{"formula": "Sn2GeSe6", "sg": "#162", "xc": "r²SCAN+D3(BJ)", "lowest ω_opt(Γ) (< 0 if imaginary) [cm^-1]": 55.62}
{"formula": "TiHf2SiO8", "sg": "#119", "xc": "DFT-HSE06", "theoretical E_g (direct) [eV]": 5.551}
{"formula": "WZrO5", "sg": "#107", "xc": "DFT-r2SCAN", "remark": "doubtful: it includes the strain energy of another functional's geometry", "enthalpy of formation [eV/atom]": -2.7}
{"formula": "Pb4SSeTe2", "sg": "#160", "case": "under biaxial strain of +3% in the (0001) plane", "xc": "DFT (LDA)", "relative change in the (0001) interplanar spacing [%]": -3.425}
{"formula": "Ba2Ni4Ge5", "sg": "Cmcm", "xc": "DFT-PBE", "volume [Å³/atom]": 19}
{"formula": "MoVSeTe3", "sg": "#164", "case": "in the WMoSeTe3 lattice", "xc": "rev-vdW-DF2", "density of states N(E) averaged over approximately E_F ± 0.4 eV [states/eV per atom]": 0.365, "spin polarization P close to the Fermi level [%]": -17.98, "maximum site-projected spin moment [μB]": 0.791}
{"formula": "AlGaIn4P6", "sg": "#156", "xc": "PET-OMAD-S (machine-learned potential)", "lowest ω_opt(Γ) (< 0 if imaginary) [cm^-1]": 35.64}
{"formula": "Ta2VC3", "sg": "#164", "case": "in the HfTa2C3 lattice", "xc": "DFT-r2SCAN", "density of states N(E) averaged over approximately E_F ± 0.4 eV [states/eV per atom]": 0.446}
{"formula": "GaN", "sg": "R-3m", "xc": "DFT-PBEsol", "C33 [GPa]": 424.7, "C44 [GPa]": 61.51, "VRH Poisson's ratio": 0.242, "polycrystalline longitudinal elastic wave velocity v_l [km s⁻¹]": 6.861, "transverse elastic wave velocity in the polycrystal [km s⁻¹]": 4.002, "Θ_D (elastic) [K]": 579.4, "experiment": "GaN (P63mc): Poisson's ratio 0.183 (298 K), longitudinal speed of sound 7.799 km/s (single crystal, average of measured single-crystal elastic constants), transverse speed of sound 4.444 km/s (single crystal, average of measured single-crystal elastic constants), Debye temperature 600 K (298 K)"}
{"formula": "GeSi4", "sg": "#160", "case": "+2% uniaxial deformation along [0001], cell otherwise fixed", "xc": "DFT-PBE", "mean nearest-neighbor separation [Å]": 2.396, "shortest Ge–X distance (X in the first shell) [Å]": 2.412, "maximum distance from Ge to its first-shell neighbors [Å]": 2.460}
{"formula": "BaMgBiCl", "sg": "P4/nmm", "case": "at 0.5 GPa", "xc": "RPBE", "volume [Å³/atom]": 38}
{"formula": "SnSb2S2Te2", "sg": "#119", "xc": "PET-MAD-S 1.6 (machine-learned potential)", "lowest ω_opt(Γ) (< 0 if imaginary) [cm^-1]": -221.1}